First-principles data

crystal & symmetry & case & theory & remark & result & experiment \\
\hline
Mg4SnGeO8 & F-43m & - & HLE16 & - & mean electronic relative permittivity 3.029; long-wavelength refractive index (mean over directions) 1.740; birefringence (extraordinary less ordinary index) 0.000 & - \\
CuAu-ordered AlCuSe2 & - & +0.8% uniaxial strain parallel to [110] & PET-MAD-S 1.6+D3(BJ) (machine-learned potential) & - & energy relative to the unstrained cell 0.145 meV/atom; uniaxial stress, positive in tension 0.305 GPa & - \\
GaIn5Rh4Ru2 & I4mm & +1% uniaxial strain parallel to [110] & PBEsol & - & density of states within about 0.4 eV of the Fermi level 0.430 states/eV per atom; energy relative to the unstrained cell 0.704 meV/atom; uniaxial stress, positive in tension 1.452 GPa & - \\
NaBHfO4 & I-4 & - & TPSS & doubtful: it includes the strain energy of another functional's geometry & formation energy -2.68 eV/atom & - \\
L12 Ni3Ge & - & -4.5% (111) biaxial strain & HSE06 & - & volume 10.4 Å³/atom & - \\
In3AlNAs3 & Cm & - & r2SCAN & - & lowest optical phonon at the zone centre (negative if imaginary) 43.11 cm⁻¹ & - \\
luzonite Cu3AsS4 & - & - & PBEsol & - & density of states within about 0.2 eV of the Fermi level 0.182 states/eV per atom; shear modulus (Hill average) 33.57 GPa; Young's modulus (Hill average) 88.96 GPa; elastic constant C11 113.3 GPa; elastic constant C12 69.95 GPa; elastic constant C13 71.33 GPa & Cu3AsS4 (phase not stated): shear modulus 47.5 GPa (298 K, ultrasound), Young's modulus 132 GPa (298 K) \\
CuNi & I41/amd & constrained to the AuCu lattice & LDA & - & density of states within about 0.2 eV of the Fermi level 1.696 states/eV per atom; mean Fermi velocity 1.653 10⁵ m/s; spin polarisation near the Fermi level -66.21 %; largest spin moment on one atom 0.409 μB & - \\
Li4Rb2KCsTe4 & I4mm & - & MACE-MPA-0 (machine-learned potential) & - & volume 33.2 Å³/atom & - \\
WTe3Se8 & R-3m & - & rVV10 & - & volume 28.2 Å³/atom & - \\
ZnRuBa2O6 & Fm-3m & +2% uniaxial strain parallel to [111] & CHGNet 0.3.0 (machine-learned potential) & not the ground state & lowest optical phonon at the zone centre (negative if imaginary) -53.04 cm⁻¹ & - \\
Sr3BaNa4As4 & P-43m & - & r²SCAN+SOC & - & energy of mixing from NaSrAs and NaBaAs in the F-43m structure 4.684 meV/atom & - \\
monoclinic Cu2GeS3 & - & -1.5% (001) biaxial strain & PBEsol & - & volume 17.6 Å³/atom & - \\
CuSc2La & P4mm & - & r2SCAN & - & lowest optical phonon at the zone centre (negative if imaginary) 74.70 cm⁻¹ & - \\
RuSeF & P3m1 & - & r2SCAN & doubtful: it includes the strain energy of another functional's geometry & formation energy -0.86 eV/atom & - \\
SnHfS3Te & P3m1 & - & HSE06+D3(BJ) & - & volume 23.6 Å³/atom & - \\
Cu3Au-type InPt3 & - & - & HISS+SOC & - & volume 15.9 Å³/atom & volume 15.86 Å³/atom (diffraction) \\
CuZnSr3O5 & Imm2 & - & MACE-MPA-0 (machine-learned potential) & - & shear modulus (Hill average) 53.69 GPa; Young's modulus (Hill average) 136.4 GPa; highest zone-centre vibration of the computed cell 516.5 cm⁻¹; Poisson's ratio (Hill average) 0.270; longitudinal speed of sound in a polycrystal 5.643 km/s; transverse speed of sound in a polycrystal 3.167 km/s & - \\
Heusler Co2TiGe & - & constrained to the TiCo2Si lattice & MS1 & - & density of states within about 0.2 eV of the Fermi level 0.207 states/eV per atom; mean Fermi velocity 4.523 10⁵ m/s; spin polarisation near the Fermi level 100 %; largest spin moment on one atom 1.115 μB & - \\
V2Zr4C3 & P31m & - & r2SCAN & - & density of states within about 0.2 eV of the Fermi level 0.953 states/eV per atom & - \\
Cu2ZrP2 & P-3m1 & +4.5% uniaxial strain along [0001] & r2SCAN & without LO-TO splitting & highest zone-center phonon 327 cm-1 & - \\
NaCsPH & P3m1 & - & MACE-MPA-0 (machine-learned potential) & - & lowest optical phonon at the zone centre (negative if imaginary) 81.57 cm⁻¹ & - \\
SnPtMgLi & F-43m & - & PBEsol & - & density of states within about 0.2 eV of the Fermi level 0.270 states/eV per atom; mean Fermi velocity 9.738 10⁵ m/s; shear modulus (Hill average) 45.67 GPa; Young's modulus (Hill average) 118.5 GPa; elastic constant C11 125.7 GPa; elastic constant C12 83.79 GPa & - \\
Zn2CdMgSe4 & R3m & - & r²SCAN+D3(BJ) & - & formation energy -0.94 eV/atom & - \\